Computed values

When ordered Si0.5Sn0.5 (Fm-3m) is calculated with PET-MAD-S 1.6 (machine-learned potential), the energy of formation is 0.46 eV/atom. When HfSnS4 (Cmmm) is calculated with DFT (r2SCAN) (remark: doubtful: it includes the strain energy of another functional's geometry), the energy of formation is -1.02 eV/atom. When FePtPdNi (P2/m) is calculated with DFT (PBEsol), the energy of formation is -0.09 eV/atom. We ran DFT (PBE) on Tm3Co2Si3 (Cmcm) and found that its energy of formation is -0.77 eV/atom. When InAlB2P4 (R3m) is calculated with DFT (LDA) (remark: doubtful: it includes the strain energy of another functional's geometry), the energy of formation is -0.06 eV/atom. We ran DFT (PBEsol) on ordered In0.5Al0.5As0.5Sb0.5 (Pmm2) and found that its energy of formation is 0.05 eV/atom. When ordered Cd0.8Zn0.2Se0.4Te0.6 (Imm2) is calculated with DFT (PBE), the energy of formation is -0.51 eV/atom. We ran PW91 on Li2BiNbO6 (R-3) (remark: doubtful: it includes the strain energy of another functional's geometry) and found that its energy of formation is -1.88 eV/atom. When Ba2TiNbSe6 (P-3m1) is calculated with DFT (LDA), the energy of formation is -1.44 eV/atom. When ZrSi4C5 (R3m) is calculated with DFT (PBE), the energy of formation is -0.12 eV/atom. When Ba2MgS3 (P-6) is calculated with SevenNet-0 (machine-learned potential), the energy of formation is -1.63 eV/atom. In the lab, AlN (P63mc) shows a formation enthalpy of -318 kJ/mol (298.15 K). We ran DFT (PBE) on layered hexagonal AlN (P63/mmc starting geometry) and found that its energy of formation is -1.30 eV/atom. We ran PET-OMAD-S (machine-learned potential) on SnSi2N4 (P2_1/m) and found that its energy of formation is -0.70 eV/atom. We ran DFT (PBEsol) on Fe2PtCo (Pmm2) and found that its energy of formation is -0.07 eV/atom. When SnSiO4 (C2) is calculated with LAK (remark: doubtful: it includes the strain energy of another functional's geometry), the energy of formation is -2.30 eV/atom. We ran PBE+D3(BJ) on Sn3N4 (P31c) (remark: doubtful: it includes the strain energy of another functional's geometry) and found that its energy of formation is 0.24 eV/atom. Experimentally, YAl3 (P63/mmc) has a formation enthalpy of -186 kJ/mol (give or take 0.019, at 298 K, by high-temperature Calvet calorimetry). When L12 YAl3 (Pm-3m) is calculated with DFT (r2SCAN), the energy of formation is -0.45 eV/atom. When ordered Mg0.75Zn0.25SiN2 (P1) is calculated with MACE-MPA-0+D3(BJ) (machine-learned potential), the energy of formation is -1.26 eV/atom. We ran DFT (PBE) on ordered CuIn0.5Ga0.5O2 (P-3m1) (remark: doubtful: it includes the strain energy of another functional's geometry) and found that its energy of formation is -1.13 eV/atom. We ran DFT (r2SCAN) on a sheet of AlGaCuS4 (remark: doubtful: it includes the strain energy of another functional's geometry) and found that its energy of formation is -0.70 eV/atom. When K4Cl3Br (R-3m) is calculated with DFT (r2SCAN), the energy of formation is -2.20 eV/atom. When LiAgB2C2 (P-3m1) is calculated with revPBE (remark: doubtful: it includes the strain energy of another functional's geometry), the energy of formation is 0.00 eV/atom. We ran DFT (r2SCAN) on PdCoSi (P-62m) and found that its energy of formation is -0.38 eV/atom. When PtIrNi2Si4 (Pm) is calculated with DFT (r2SCAN) (remark: doubtful: it includes the strain energy of another functional's geometry), the energy of formation is -0.61 eV/atom.